Calculated properties

ordered Mg<sub>0.25</sub>Zn<sub>0.75</sub>O (Pmm2, #25); PBE; calculated band gap 1.17 eV; vs expt.: Mg0.25Zn0.75O (alloy, wurtzite, P63mc): band gap = 3.8 eV (film, 300 K, optical absorption)
AgAuMn<sub>2</sub>F<sub>6</sub> (P-1, #2); PBE+U; average volume per atom 14.6 Å³/atom
Ba2VCrO6 (P4/mmm); PBEsol; net magnetic moment μ 0.20 μB/atom
TiTa2NbC4 (R3m); PBEsol; density of states within about 0.2 eV of the Fermi energy 0.313 states/eV per atom
Mg2GeSiN4 (Pc), +0.75% uniaxial strain along [001]; SevenNet-l3i5 (machine-learned potential); strain energy 0.432 meV/atom; uniaxial normal stress (compression negative) 1.608 GPa
WSeS (P-6m2, #187), biaxial ε<sub>∥</sub> = +1.2%, (0001) plane; PBE+D3(BJ); reciprocal of the direction-averaged inverse hole effective mass 0.723 m₀; strain energy 4.354 meV/atom; mean in-plane normal stress in the tension-positive convention 3.106 GPa
Hf<sub>2</sub>TiN<sub>3</sub> (I4/mmm, #139); PET-OMat-S (machine-learned potential); formation energy per atom -1.80 eV atom⁻¹
DyFeO<sub>3</sub> orthoferrite; PBE+U; formation energy per atom -2.90 eV atom⁻¹; vs expt.: formation enthalpy = -1370 kJ/mol (298.15 K, solid-state electrochemical cells and DSC)
Na<sub>2</sub>TaNbO<sub>6</sub> (P4/m, #83); PBE; G<sub>VRH</sub> 107.1 GPa; Young's modulus (Voigt–Reuss–Hill average) 254.5 GPa; C<sub>11</sub> 223.1 GPa; C<sub>12</sub> 69.38 GPa; C<sub>13</sub> 61.55 GPa
Sn<sub>2</sub>ZrTiO<sub>6</sub> (Pmm2, #25); PBE (remark: doubtful); electron effective mass m* 0.51 m₀
Fe<sub>3</sub>CoNi<sub>8</sub> (P2/m, #10); LDA; net magnetic moment μ 1.18 μB/atom
HfZr2TiN4 (C2/m), +2% uniaxial strain along [001], other dimensions held; SCAN; calculated band gap 0.00 eV
ordered In<sub>0.5</sub>Al<sub>0.5</sub>Sb (P3m1, #156), [11-20] axis strained uniaxially by +1%; PBEsol (remark: without LO-TO splitting); maximum zone-center phonon frequency (no LO-TO splitting) 304 cm-1
Li (Im-3m); optB88-vdW; C<sub>44</sub> 13.08 GPa; ν<sub>VRH</sub> 0.352; vs expt.: C44 = 8.78 GPa (bcc, single crystal, 298 K), Poisson's ratio = 0.36 (bcc, polycrystal, derived from measured elastic moduli)
post-perovskite Ga<sub>2</sub>O<sub>3</sub>; PBEsol; crystal density 6.721 g/cc; average nearest-neighbour interatomic distance 1.961 Å; lattice parameter a 2.792 Å; b 9.284 Å; lattice parameter c 7.147 Å; minimum nearest-neighbour distance for Ga 1.949 Å; vs expt.: Ga2O3 (α (corundum type), R-3c): density = 6.4762 g/cm³ (297 K, X-ray density)
Sn<sub>5</sub>CdO<sub>6</sub> (Pmm2, #25); optB88-vdW (remark: doubtful: it includes the strain energy of another functional's geometry); formation energy per atom -1.34 eV atom⁻¹
ordered PdGe<sub>0.5</sub>Si<sub>0.5</sub> (P2<sub>1</sub>/m, #11), strained +3% in shear between [001] and [100]; PBE; density of states within about 0.2 eV of the Fermi energy 0.296 states/eV per atom
SnCuPF (P4/mmm), +4.5% shear strain between [001] and [100]; PBE; density of states within about 0.2 eV of the Fermi energy 0.151 states/eV per atom; mean Fermi velocity ⟨v<sub>F</sub>⟩ 11.76 10⁵ m/s; strain energy 2.339 meV/atom; shearing stress 0.932 GPa
rock-salt LaTe (Fm-3m, #225); PBEsol; crystal density 6.784 g/cc; average nearest-neighbour interatomic distance 3.195 Å; lattice parameter a 6.390 Å; average Te-site bond length (6 nearest neighbors) 3.195 Å; vs expt.: density = 6.68 g/cm³ (cubic, theoretical density), a = 6.422 Å (diffraction)
CdMnTe<sub>2</sub> (R3m, #160); SevenNet-l3i5 (machine-learned potential) (remark: not the ground state); bulk modulus B<sub>0</sub> 38 GPa; vs expt.: Cd0.5Mn0.5Te (alloy, zincblende, F-43m): bulk modulus = 40 GPa (ultrasonic)
CdZn<sub>2</sub>Te<sub>3</sub> (P6<sub>3</sub>mc, #186); Stillinger-Weber (force field); C<sub>44</sub> 16.95 GPa
ScAlB<sub>2</sub>N<sub>4</sub> (P3m1, #156); LDA (remark: doubtful: it includes the strain energy of another functional's geometry); formation energy per atom -0.94 eV atom⁻¹
ordered Sn<sub>0.5</sub>Si<sub>0.5</sub>O<sub>2</sub> (P2<sub>1</sub>, #4), external pressure of 1.5 GPa; SevenNet-0 (machine-learned potential); average volume per atom 14.7 Å³/atom
TiSiO<sub>4</sub> (P2, #3); PBEsol; G<sub>VRH</sub> 18.71 GPa; Young's modulus (Voigt–Reuss–Hill average) 38.61 GPa